SG4 run on SnTe [Cmc21] (remark: doubtful: it includes the strain energy of another functional's geometry) finished: enthalpy of formation = -0.26 eV/atom; vs experimental value: SnTe (NaCl structure (B1), Fm-3m): formation enthalpy = -61.2 kJ/mol (298 K)
r2SCANh+SOC run on RbCsZn2P2 [P-3m1] finished: computed band gap = 1.30 eV
PET-OMat-S (machine-learned potential) run on W2Ir3Zn [P4/mmm] finished: frequency of the lowest Γ-point optical mode (negative values denote imaginary frequencies) = 69.87 cm-1
MACE-MPA-0 (machine-learned potential) run on Mo2Al [P-3m1] finished: average volume per atom = 15.4 Å³/atom
DFT-r2SCAN run on MnZnSe2 [P-4m2] finished: highest spin moment of any atom = 4.110 μB
DFT-PBEsol run on ZnS [P63mc], at 10 GPa finished: total (electronic + ionic) dielectric constant = 8.1; vs experimental value: ZnS (phase not stated) at ambient pressure: static permittivity = 8.32 (298 K, component 11, clamped, at 10 kHz)
r2SCAN+D3(BJ) run on SiP [C2/m] finished: unit-cell edge length a = 15.71 Å, length of lattice vector b = 3.518 Å, cell parameter along the c axis = 9.290 Å, volumetric mass density = 2.400 g/cm3, average nearest-neighbour interatomic distance = 2.261 Å, conventional unit-cell parameter β = 107.3 degrees; vs experimental value: SiP (Cmc21): density = 2.4 g/cm³ (powder)
HSE03 run on Hf2N2S [Immm] finished: computed band gap = 2.94 eV
DFT-PBEsol run on cristobalite-type BAsO4, biaxial ε∥ = -1.2%, (110) plane finished: average volume per atom = 11.4 Å³/atom; vs experimental value: unstrained BAsO4 (I-4): volume = 11.26 Å³/atom (diffraction)
DFT-HSE06 run on Ta2VC2Si [I4mm] finished: electronic DOS in a window of about ±0.2 eV centered on the Fermi energy = 0.314 states/eV per atom
DFT-r2SCAN run on Ti2MoGa [P4/mmm] finished: enthalpy of formation = -0.43 eV/atom
DFT-r2SCAN run on BeAg2GeS4 [I-4], under +2.25% shear between [110] and [001] (remark: without LO-TO splitting) finished: highest phonon wavenumber at q = 0 (without LO–TO splitting) = 515 cm-1
SevenNet-l3i5 (machine-learned potential) run on SrZnPd4 [Cmmm] finished: Voigt–Reuss–Hill shear modulus = 35.45 GPa, Young's modulus (Voigt–Reuss–Hill average) = 94.95 GPa, max. Γ phonon freq. (computed cell) = 224.0 cm-1, Hill-averaged Poisson ratio = 0.339, longitudinal sound speed in the polycrystalline material = 4.147 km/s, transverse elastic wave velocity in the polycrystal = 2.045 km/s
vdW-DF2 run on YZrPtPd [F-43m] finished: B0 = 108 GPa
rVV10 run on AgAsCO [P21/m] finished: frequency of the lowest Γ-point optical mode (negative values denote imaginary frequencies) = 30.45 cm-1
DFT-PBEsol run on TaNbMo3 [I4mm] finished: elastic constant C33 = 428.2 GPa, elastic constant C44 = 78.81 GPa, Drude plasma energy ħω_p averaged over directions = 7.116 eV, unscreened plasma energy in the basal plane = 7.385 eV, ωp ∥ c = 6.544 eV, direction-averaged ρλ = 7.791 10⁻¹⁶ Ω m²
rSCAN run on ScZn2 [P6/mmm] finished: electronic DOS in a window of about ±0.2 eV centered on the Fermi energy = 0.592 states/eV per atom, average band velocity magnitude at EF = 5.292 10⁵ m/s
DFT-r2SCAN run on FeNiSi2 [P4/mmm] finished: average volume per atom = 10.7 Å³/atom
DFT (LDA) run on CsMgZn3Bi3 [Pmm2] (remark: doubtful: it includes the strain energy of another functional's geometry) finished: enthalpy of formation = -0.09 eV/atom
DFT-HSE06 run on TiV3C4 [Pmm2] finished: frequency of the lowest Γ-point optical mode (negative values denote imaginary frequencies) = 152.0 cm-1
DFT-PBEsol run on cubic BaTiO3 finished: mean electronic dielectric constant ε∞ = 6.726, polarization-averaged long-wavelength refractive index = 2.594, ne − no = 0.000; vs experimental value: refractive index = 2.4 (cubic perovskite, single crystal, paraelectric phase); BaTiO3 (P4mm): electronic permittivity = 5.76 (approximate, square of visible refractive index 2.4); BaTiO3 (tetragonal, P4mm): size of the birefringence = 0.055 (single crystal, at 589 nm, 298 K, optically negative, nc < na)
DFT-r2SCAN run on Au2In3Sb [P-4m2] finished: computed band gap = 0.00 eV
optB86b-vdW run on SnPb4S2Te3 [Cm] finished: enthalpy of formation = -0.48 eV/atom
DFT-HSE06 run on SrNiSi [P4/nmm], +0.5% biaxial strain in the (001) plane finished: average volume per atom = 23.7 Å³/atom